YZn3 (Pnma): theory against experiment

Volume. Calculations give 17.5 Å³/atom with PET-OMAD-S (machine-learned potential), 17.78 Å³/atom with r²SCAN+rVV10, 17.55 Å³/atom with GGA-PBEsol, 18.03 Å³/atom with r²SCAN and 18.51 Å³/atom with GGA-PBE. In the lab it is 18.62 Å³/atom (diffraction).

Formation energy. Calculations give -0.41 eV/atom with r²SCAN, -0.389 eV/atom with PET-OMAD-S (machine-learned potential), -0.376 eV/atom with GGA-PBE, -0.381 eV/atom with GGA-PBEsol and -0.407 eV/atom with r²SCAN+rVV10. Measurements give -160 kJ/mol, or -0.41 eV per atom (formation enthalpy, give or take 0.02, extrapolated from higher temperatures, at 298 K, from the vapour pressure of zinc) and -158.2 kJ/mol, or -0.4099 eV/atom (formation enthalpy, powder, 298 K, zinc vapour pressure by dew point).